First-principles data

In experiments on AgAlSe2 (I-42d), the volume is 23.83 Å³/atom (diffraction). Calculations on AgAlSe2 [R-3m] with DFT-LDA yield an average volume per atom of 22.4 Å³ per atom.
With r²SCAN, we obtain for Hf3ScP4 [P3m1] an average volume per atom of 18.2 Å³ per atom.
Calculations on C1 Hf2 S1 [R3m] with GGA-PBEsol yield an average volume per atom of 14.5 Å³ per atom.
With MACE-MPA-0 (machine-learned potential), we obtain for CrAu5 intermetallic [Cmmm] (biaxially strained by -0.75% in the (001) plane) an average volume per atom of 17.7 Å³ per atom.
Measurements on unstrained Nb2O5 (C2/m) find a volume of 14.64 Å³/atom (diffraction). With TM, we obtain for R-Nb2O5 [C2/m] (-1% uniaxial strain along [010]) an average volume per atom of 14.1 Å³ per atom.
Calculations on lead germanide (Pb3Ge5) [Pmm2] with r²SCAN yield an average volume per atom of 29.4 Å³ per atom.
With r2SCAN+SOC, we obtain for Ge2 La2 Se1 [R-3m] an average volume per atom of 26.1 Å³ per atom.
With PBEsol+D3, we obtain for chalcopyrite CuBSe2 [I-42d] (-1.5% uniaxial strain along [001]) an average volume per atom of 16.5 Å³ per atom.